Computed values

Compound	Space group	Case	Method	Remark	Result	observed
LiBiS2	R-3m	-	r2SCAN+rVV10	-	formation energy -0.87 eV/atom	-
trigonal As2Cu2EuLi	P-3m1	-	r²SCAN	-	elongation of the equilibrium shape 1; flatness of the equilibrium shape 1.3; share of the equilibrium shape on its main form of face 50 %; mean surface energy of the equilibrium shape 0.73 J/m²; formation energy of a 5 nm particle -0.645 eV per atom; sphericity of the equilibrium shape 0.88	-
monoclinic BrPr3S8Si2	C2/c	-	r2SCAN+rVV10	4f moments left out	net magnetic moment 0.00 μB/atom	-
CuAsO4	C2/c	-	r²SCAN	with most of the surface rearranged	elongation of the equilibrium shape 1.18; flatness of the equilibrium shape 1.24; share of the equilibrium shape on its main form of face 49 %; mean surface energy of the equilibrium shape 0.545 J/m²; formation energy of a 5 nm particle -0.899 eV per atom; sphericity of the equilibrium shape 0.86	-
orthorhombic CsNa5Te3	Cmcm	-	r2SCAN+rVV10	-	density 3.49 g/cm³; energy above competing phases 28 meV/atom; cohesive energy 2.67 eV/atom	-
tetragonal La5PbTe4(130) surface	I4/m	-	r2SCAN+rVV10	-	work function 2.95 eV	-
orthorhombic AsMgPSn	I212121	Fe_i	r2SCAN+rVV10, against HSE06's band edges	-	defect's donor level, below the conduction-band bottom 0.41 eV; defect's deepest level, from the nearer band edge 0.53 eV	-
tetragonal AgGaHg2Te4(001) surface	I-42m	-	r2SCAN+rVV10	-	semilocal electron affinity 4.55 eV; semilocal ionisation energy 4.83 eV	-
orthorhombic Ge4Hf4Ni	Pnma	-	PBEsol	-	net magnetic moment 0.00 μB/atom	-
rhombohedral Sb2Se2Te	R-3m	-	r2SCAN+rVV10	-	volume 29.0 Å³/atom	Sb2Se2Te (R3m): volume 28.79 Å³/atom (diffraction)
chalcopyrite As2SnZn(213) surface	-	-	r2SCAN+rVV10	-	surface energy 0.92 J/m2	-
monoclinic C2Li2O4	P21/c	-	r²SCAN	-	density 2.20 g/cm³; energy above competing phases 59 meV/atom; cohesive energy 5.43 eV/atom	-
monoclinic Ba2Hf3O8	C2/m	-	r²SCAN	-	depth of the self-trapped hole's level 2.20 eV; hole self-trapping energy 0.816 eV	-
Hf7Ru(P2O7)8	P1	-	PBE0	-	formation energy -2.70 eV/atom	-
cubic Bi5S8	F-43m	-	r2SCAN+rVV10	-	formation energy -0.30 eV/atom	-
hexagonal BiInO2	P63/mmc	-	PBEsol	-	net magnetic moment 0.00 μB/atom	-
hexagonal Ru3Ta(10-13) surface	P-6m2	-	r²SCAN	-	surface energy 2.76 J/m2	-
Au32N	Pm-3m	no spin	r²SCAN	-	formation energy 0.13 eV/atom	-
PtCd2In	P63/mmc	(20-23) surface	RPBE	perhaps lowered by a distortion	surface energy 0.56 J/m2	-
Mg2HgSe3	Cc	-	HSE06	-	calculated least direct gap 2.15 eV; calculated band gap with spin-orbit coupling 2.04 eV	-
Ti2CdC	P63/mmc	-	r²SCAN	-	density 6.13 g/cm³; cohesive energy 5.14 eV/atom; states at Fermi level 0.463 per eV per atom	-
tetragonal As4BaCsFe4	P4/mmm	-	r²SCAN	-	net magnetic moment 0.00 μB/atom	-
cubic GeSi7	P-43m	-	evGW0 from r2SCAN	-	least direct gap by evGW0 1.17 eV	-
monoclinic AgBiO2	P21/m	-	vdW-DF3-opt2	-	net magnetic moment 0.00 μB/atom	-
tetragonal Al2Mn	I4/mmm	no spin	r²SCAN	-	formation energy -0.06 eV/atom	-
cubic MoC	Fm-3m	-	r²SCAN	-	density 8.65 g/cm³; energy above competing phases 318 meV/atom; cohesive energy 6.46 eV/atom; states at Fermi level 0.58 per eV per atom	density 9.15 g/cm³ (fcc)
wolframite-type MgO4W	P2/c	-	r²SCAN	-	depth of the self-trapped hole's level 1.91 eV; hole self-trapping energy 0.713 eV	-
orthorhombic BaCuTe3Y	Cmcm	-	r²SCAN	-	bulk modulus 39 GPa	-
triclinic B2Pd13(010) surface	P-1	-	r²SCAN	-	surface energy 1.71 J/m2	-
triclinic Ca8Fe8La8Mn7O48Zr	P1	-	r2SCAN+U	-	shear modulus 93 GPa; Young's modulus 238 GPa	-
monoclinic Fe2Ge3O8	C2/m	-	r2SCAN+U	-	net magnetic moment 0.00 μB/atom	-
Rb2AgPS4	P-1	-	an optimally tuned hybrid with spin-orbit coupling	-	calculated band gap 4.53 eV	band gap 2.6 eV (298 K, diffuse reflectance)